DFT results

Ag2Sc (I4/mmm)
functional: WC
N(E) within ~0.2 eV of E_F: 0.394 states/eV per atom

infinite-layer FeO2Sr
functional: r2SCAN
N(E) within ~0.2 eV of E_F: 0.278 states/eV per atom
Fermi-surface average of v_F: 3.491 10⁵ m/s
near-E_F spin polarization: -61.04 %
highest spin magnetic moment among all atomic sites: 3.363 μB
experiment: ordered moment = 3.6 μB (for Fe, 10 K, neutron powder diffraction)

ordered Zr0.5Ti0.5Se2 (I-4m2), under biaxial strain of +1.5% in the (001) plane
functional: LDA
remark: doubtful
N(E) within ~0.2 eV of E_F: 0.258 states/eV per atom

copper monoxide (CuO) (P4_2/mmc), under biaxial strain of +1% in the (001) plane
functional: revPBE
N(E) within ~0.2 eV of E_F: 0.564 states/eV per atom
Fermi-surface average of v_F: 2.928 10⁵ m/s
strain energy: 1.083 meV per atom
mean in-plane stress (negative in compression): 1.762 GPa

CSiTi2 (R-3m)
functional: optB86b-vdW
N(E) within ~0.2 eV of E_F: 0.464 states/eV per atom
Fermi-surface average of v_F: 4.058 10⁵ m/s

Mo3Nb3Ti2 (Pmm2)
functional: LDA
N(E) within ~0.2 eV of E_F: 1.248 states/eV per atom

NiSi4Ti3 (Pmm2), 16 GPa
functional: PBEsol
N(E) within ~0.2 eV of E_F: 0.618 states/eV per atom

T′-La2O4Pd (I4/mmm), 6 GPa
functional: r²SCAN+rVV10
remark: doubtful
N(E) within ~0.2 eV of E_F: 0.255 states/eV per atom

AgCo3 (P-6m2), lattice fixed to that of Co3Pd
functional: WC
N(E) within ~0.2 eV of E_F: 0.912 states/eV per atom
Fermi-surface average of v_F: 2.956 10⁵ m/s
near-E_F spin polarization: -63.07 %
highest spin magnetic moment among all atomic sites: 1.566 μB

FeMn2Pd3 (Cmmm), +3.6% shear deformation between [100] and [001]
functional: PBEsol
N(E) within ~0.2 eV of E_F: 0.911 states/eV per atom
near-E_F spin polarization: -63.46 %
highest spin magnetic moment among all atomic sites: 3.673 μB
strain energy: 5.001 meV per atom
tangential stress: 3.224 GPa

C15 Fe2Zr (Fd-3m)
functional: r2SCAN
N(E) within ~0.2 eV of E_F: 0.578 states/eV per atom
near-E_F spin polarization: 4.90 %
highest spin magnetic moment among all atomic sites: 2.440 μB
experiment: ordered moment = 1.56 μB (MgCu2 type, for Fe)

rock-salt lanthanum monosulphide (Fm-3m)
functional: PBE
N(E) within ~0.2 eV of E_F: 0.472 states/eV per atom
Fermi-surface average of v_F: 8.497 10⁵ m/s